[HSE06+D3(BJ)] Al₅P₃As₂ (I4̄m2, no. 119): calculated bandgap = 2.19 eV
[HSE06] TiO₂ (P4₂/nmc, no. 137): calculated bandgap = 4.03 eV [measured: TiO2 (TiO2(B)): band gap = 3.0 eV (n-type)]
[LDA] SnZrHfSe₆, two-dimensional (2D) nanosheet, +1.5% biaxial strain in its plane: calculated bandgap = 0.44 eV
[PBE] SiCO₄ (C2, no. 5): calculated bandgap = 4.76 eV
[PBEsol] Li2SrTa2O7 (I4/mmm), +3% uniaxial strain along [001], other dimensions held: calculated bandgap = 2.09 eV [measured: unstrained Li2SrTa2O7 (I4/mmm): band gap = 3.9 eV (powder, diffuse reflectance)]
[PBEsol] α-Ga₂O₃, -1% uniaxial strain along [0001]: calculated bandgap = 2.70 eV [measured: unstrained Ga2O3 (α, corundum, R-3c): band gap = 5.1 eV]
[HSE06] PtTiSe₂Te₂ (P3̄m1, no. 164): calculated bandgap = 0.00 eV
[WC] In₂Sc₂YN₅ (R3m, no. 160), +3% biaxial strain in the (0001) plane, other dimensions held: calculated bandgap = 1.26 eV
[PBE0@PBE] cubic K₂TeBr₆: calculated bandgap = 3.19 eV [measured: K2TeBr6 (P21/c): optical gap = 2.17 eV (optical)]
[PBEsol] TiSiO₄ (Cmmm, no. 65), on the lattice of GeSiO4: calculated bandgap = 1.08 eV
[PBEsol] Ru2CoCu (Pmmm), +3% biaxial strain in the (001) plane, other dimensions held (remark: doubtful): calculated bandgap = 0.00 eV
[GW (G₀W₀@PBEsol)] monoclinic InSe, at 1.5 GPa: calculated bandgap = 0.52 eV [measured: InSe (phase not stated): band gap = 1.27 eV (single crystal, n-type, long-wavelength photoresponse cut-off, photocurrent spectrum cut-off)]
[PBE0@PBE] GaInY₂O₆ (P6̄m2, no. 187), +3.6% shear strain between [11-20] and [0001]: calculated bandgap = 4.42 eV
[LDA] AlGa₃O₆ (R3, no. 146): calculated bandgap = 3.25 eV [measured: Al0.5Ga1.5O3 (alloy, monoclinic beta, C2/m): band gap = 5.15 eV (film, XPS energy loss onset)]
[HSE06@PBE] AuLi₂KO₂ (I4mm, no. 107): calculated bandgap = 4.14 eV
[PBEsol] perovskite RbMnF3 (Pm-3m), -2% biaxial strain in the (001) plane: calculated bandgap = 2.49 eV
[HSE06] TlSe (P6₃/mmc, no. 194), started as NiAs type: calculated bandgap = 0.00 eV [measured: TlSe (tetragonal, I4/mcm): band gap = 0.73 eV (single crystal, indirect, optical absorption)]
[mBJ] SrFe2HfO6 (R3), +3% biaxial strain in the (0001) plane: calculated bandgap = 2.52 eV
[PBE0@PBE] HfSn₃F₁₀ (Pmmm, no. 47), at 9 GPa: calculated bandgap = 3.89 eV
[HSE06@PBE] ZrBaO₃ (P4mm, no. 99), on the lattice of PbZrO3: calculated bandgap = 4.97 eV [measured: unstrained ZrBaO3 (perovskite, Pm-3m): band gap = 5.0 eV (powder, optical spectroscopy)]
[LAK] trigonal Te (P3₁21, no. 152) (remark: doubtful: it relaxed to a cell whose proportions differ from the given one's by over 8%): calculated bandgap = 0.98 eV [measured: band gap = 0.33 eV (298 K)]
[HSE06] Ca₃PAs (Pmm2, no. 25): calculated bandgap = 1.86 eV
[PBEsol+D3(BJ)] Cd2TeSe (P-4m2), -2.4% biaxial strain in the (110) plane: calculated bandgap = 0.29 eV
[PBEsol] Mn2FeNi9 (P4/mmm): calculated bandgap = 0.00 eV
[HSE06@PBE] Al2BN3 (P63mc), at 4 GPa: calculated bandgap = 5.76 eV
[PBE0@PBE] ZrHf₃O₈ (P4̄m2, no. 115): calculated bandgap = 7.10 eV
[GW (G₀W₀@PBE)] Zn₂MgSeTe₂ (P3m1, no. 156): calculated bandgap = 1.32 eV
[PBEsol] InTlNP (R3m, no. 160), at 6 GPa: calculated bandgap = 0.00 eV
[LDA] Sc2AlIn3N6 (P1), at 7.5 GPa: calculated bandgap = 1.82 eV
[r2SCAN] pre-perovskite TiPbO₃ (I4/m, no. 87), -2% uniaxial strain along [001]: calculated bandgap = 2.88 eV
[mBJ] NbScCa₂O₆ (P4/mmm, no. 123), at 4.5 GPa: calculated bandgap = 2.22 eV
[HSE06@PBE] spinel CdY₂S₄: calculated bandgap = 2.14 eV